DFT results

[r²SCAN] ScCuSnS3 (P21/m): lattice parameter a = 3.849 angstrom, lattice parameter b = 9.770 angstrom, lattice parameter c = 6.661 angstrom
[r²SCAN] BeCdZn2S4 (Cm): lattice parameter a = 25.23 angstrom, lattice parameter b = 3.789 angstrom, lattice parameter c = 6.594 angstrom
[r²SCAN] CaZrCu2 (P4/mmm), Ta_Zr center, 1 in every 8 substituted: lattice parameter a = 3.359 angstrom, lattice parameter c = 6.876 angstrom, average distance from the impurity site to the 8 nearest atoms = 2.627 angstrom, per-atom volume change ΔV/V_0 = -1.151 %
[r²SCAN] L21 Co2FeAl, Ag_Co center, dopant: Ag, 6.25%: lattice parameter a = 5.715 angstrom, average distance from the impurity site to the 8 nearest atoms = 2.575 angstrom, per-atom volume change ΔV/V_0 = 3.022 %
[r²SCAN] Ag2HgBr2I2 (C2), Cu_Ag center (site 1 of 2), 1 in every 10 substituted: lattice parameter a = 8.741 angstrom, lattice parameter b = 12.30 angstrom, lattice parameter c = 6.274 angstrom, average distance from the impurity site to the 4 nearest atoms = 2.533 angstrom, per-atom volume change ΔV/V_0 = -1.281 %
[r²SCAN] La3NiSn (P6_3/mmc): lattice parameter a = 7.560 angstrom, lattice parameter c = 5.777 angstrom, theoretical density = 6.901 g cm⁻³, nearest-neighbor distance averaged over all atoms = 2.933 angstrom, shortest interatomic contact = 2.791 angstrom
[r2SCAN+rVV10] BiSb3Se6 (Cm), Cd_Sb center (site 3 of 3), 1 in every 9 substituted: lattice parameter a = 6.992 angstrom, lattice parameter b = 4.052 angstrom, lattice parameter c = 19.36 angstrom, average distance from the impurity site to the 6 nearest atoms = 2.876 angstrom, per-atom volume change ΔV/V_0 = -1.667 %
[r²SCAN] RhZnSn (F-43m), Al_Zn center, 1 in every 8 substituted: lattice parameter a = 6.076 angstrom, average distance from the impurity site to the 4 nearest atoms = 2.593 angstrom, per-atom volume change ΔV/V_0 = 0.067 %
[HSE06+D3] AsSeCl (C2/m): lattice parameter a = 12.81 angstrom, lattice parameter b = 3.717 angstrom, lattice parameter c = 6.490 angstrom, theoretical density = 4.135 g cm⁻³, nearest-neighbor distance averaged over all atoms = 2.532 angstrom, angle β between the conventional lattice vectors a and c = 100.3 °
[r²SCAN] BaTeI (C2/m): lattice parameter a = 8.320 angstrom, lattice parameter b = 16.31 angstrom, lattice parameter c = 4.911 angstrom
[r²SCAN] La2Pt4Al3Si (C222), Cu substituting for Pt (site 3 of 3), 1 in 12: lattice parameter a = 5.973 angstrom, lattice parameter b = 6.206 angstrom, lattice parameter c = 10.28 angstrom, average distance from the impurity site to the 5 nearest atoms = 2.473 angstrom, per-atom volume change ΔV/V_0 = -0.623 %
[r²SCAN] AuCu2Zn (I4/mmm): lattice parameter a = 3.787 angstrom, lattice parameter c = 7.559 angstrom, theoretical density = 11.93 g cm⁻³, nearest-neighbor distance averaged over all atoms = 2.675 angstrom, shortest interatomic contact = 2.675 angstrom
[r²SCAN] In8As5Sb3 (Pm), Cd_In center (site 8 of 8), 1 in every 16 substituted: lattice parameter a = 6.262 angstrom, lattice parameter b = 4.425 angstrom, lattice parameter c = 17.79 angstrom, average distance from the impurity site to the 4 nearest atoms = 2.695 angstrom, per-atom volume change ΔV/V_0 = -0.360 %
[GGA-PBEsol] U3Pd3Sb4 (I-43d): lattice parameter a = 9.586 angstrom; vs observed: a = 9.684 Å
[GGA-PBEsol] Ba2ZrTiO6 (Fm-3m), Nb_Zr center, 1 in every 4 substituted: lattice parameter a = 8.120 angstrom, average distance from the impurity site to the 6 nearest atoms = 2.015 angstrom, per-atom volume change ΔV/V_0 = -0.816 %
[r²SCAN] WC-type molybdenum monocarbide, Bi_Mo center, 1 in every 18 substituted: lattice parameter a = 2.939 angstrom, lattice parameter c = 2.835 angstrom, average distance from the impurity site to the 6 nearest atoms = 2.405 angstrom, per-atom volume change ΔV/V_0 = 2.583 %
[r²SCAN] Rb2CrF5 (P4/mmm): lattice parameter a = 6.221 angstrom, lattice parameter c = 3.874 angstrom
[r²SCAN] Sr2ZnNSb (P21/m): lattice parameter a = 7.100 angstrom, lattice parameter b = 4.200 angstrom, lattice parameter c = 8.844 angstrom
[r²SCAN] TiTaNbIr (F-43m): lattice parameter a = 6.368 angstrom, theoretical density = 13.22 g cm⁻³, nearest-neighbor distance averaged over all atoms = 2.757 angstrom, shortest interatomic contact = 2.757 angstrom
[r²SCAN] Y5Ir2Sb (I4/mcm): lattice parameter a = 7.767 angstrom, lattice parameter c = 13.45 angstrom
[GGA-PBEsol] MnPt3 (P6_3/mmc): lattice parameter a = 5.465 angstrom, lattice parameter c = 4.511 angstrom
[r²SCAN] Cu2CrS4, Fe_Cu center in a sheet, 1 in every 8 substituted (remark: doubtful): lattice parameter a = 5.260 angstrom, thickness d from the bottommost to the topmost atom = 2.567 angstrom, average distance from the impurity site to the 4 nearest atoms = 2.234 angstrom, areal strain based on area per atom = 0.677 %
[r2SCAN+rVV10] WTiMo2Te8 (P-6m2), P_Te center (site 1 of 4), 1 in every 24 substituted: lattice parameter a = 3.582 angstrom, lattice parameter c = 27.93 angstrom, average distance from the impurity site to the 3 nearest atoms = 2.396 angstrom, per-atom volume change ΔV/V_0 = -1.328 %
[GGA-PBEsol] Hf3Co8Cu (R3m): lattice parameter a = 4.737 angstrom, lattice parameter c = 23.23 angstrom